Calculated properties

vdW-DF-cx predicts that CuMgO₂ (space group P4/mmm, #123) (remark: without LO-TO splitting) has a highest optical phonon frequency at Γ of 706 cm⁻¹.

GGA-PBE predicts that B20 MnSi (space group P2$_1$3, cubic) (remark: without LO-TO splitting) has a highest optical phonon frequency at Γ of 463 cm⁻¹. Measurements on it find a highest zone-centre phonon of 447 cm⁻¹ (single crystal, 288 K, Raman scattering).

GGA-PBE predicts that La$_2$BiAlO$_6$ (space group P4/mmm, tetragonal) (remark: without LO-TO splitting) has a highest optical phonon frequency at Γ of 762 cm⁻¹.

rigid-ion Morse (force field) gives ZnSiO$_3$ (space group C2/m, monoclinic) (uniaxial strain ε = +2% along [010]) (remark: doubtful: it relaxed to a cell whose proportions differ from the given one's by over 8%; without LO-TO splitting) a highest optical phonon frequency at Γ of 953 cm⁻¹.